DFT results

Sn5SSe3Te [R3m], on the lattice of Pb5SSe3Te by HSE06 => calculated bandgap 0.52 eV
orthorhombic KCaNb₂O₆ [Cmmm], +4.5% shear strain between [010] and [001] by PBEsol => calculated bandgap 0.00 eV
orthorhombic Ca₂CdO₃ [Immm] by HSE06 => calculated bandgap 3.54 eV
SnSi5 [P2/c] by SCAN0 => calculated bandgap 1.53 eV
monoclinic C₄H₉N₅ [C2/c], -0.5% biaxial strain in the (001) plane by rVV10 => calculated bandgap 5.02 eV
triclinic C₆H₄F₈N₂O₆ [P1̄], +1.6% biaxial strain in the (100) plane, other dimensions held by HISS => calculated bandgap 7.35 eV
monoclinic Ga₂Al₃P₅ [Cm] by r²SCAN0 => calculated bandgap 3.09 eV
rhombohedral La₂CoAlO₆ [R3̄] by r2SCAN => calculated bandgap 1.77 eV
trigonal InAlAs₂ [P3m1], -3% biaxial strain in the (11-20) plane, other dimensions held by DD-RSH-CAM => calculated bandgap 1.65 eV
In2Al2SbAs3 [Cmmm] by HSE06 => calculated bandgap 0.00 eV
orthorhombic Zr₃Nb₂Pt [Cmmm] by SG4 => calculated bandgap 0.00 eV
trigonal Mg₄ZnHgAs₄ [P3m1], -4.5% uniaxial strain along [0001] by TPSS => calculated bandgap 0.19 eV
trigonal WMoSSe₂Te [P3m1], -1% biaxial strain in the (0001) plane by HSE06+D3(BJ) => calculated bandgap 0.00 eV
monoclinic Nb₂Se₃ [P2₁/m], +3% shear strain between [001] and [010] by HISS => calculated bandgap 0.00 eV [measured: unstrained Nb2Se3 (P21/m): band gap 0 eV (a metal, no gap)]
hexagonal BaLiBi [P6₃/mmc] by sX-LDA => calculated bandgap 0.73 eV
triclinic C₁₀H₁₀O₄Te₂ [P1̄], at 1.5 GPa by HSE06+D3 => calculated bandgap 3.22 eV